{"compound": "orthorhombic MoAl", "space_group": "#65", "method": "DFT-r2SCAN", "density of states within about 0.2 eV of the Fermi level [states/eV per atom]": 0.520, "mean Fermi velocity [10⁵ m/s]": 6.499}
{"compound": "GaAlNSb", "space_group": "P3m1", "method": "vdW-DF-cx", "density of states within about 0.2 eV of the Fermi level [states/eV per atom]": 0.264}
{"compound": "Pt3CoGeSi3", "space_group": "Pm", "system": "-1% biaxial strain in the (001) plane", "method": "r²SCAN+rVV10", "density of states within about 0.2 eV of the Fermi level [states/eV per atom]": 0.272}
{"compound": "L10 FePd", "measured": "ordered moment = 3.01 μB (for Fe, extrapolated from room temperature to 0 K, by neutron diffraction)", "method": "DFT-PBE", "density of states within about 0.2 eV of the Fermi level [states/eV per atom]": 0.702, "mean Fermi velocity [10⁵ m/s]": 4.411, "spin polarisation near the Fermi level [%]": -59.38, "largest spin moment on one atom [μB]": 3.041}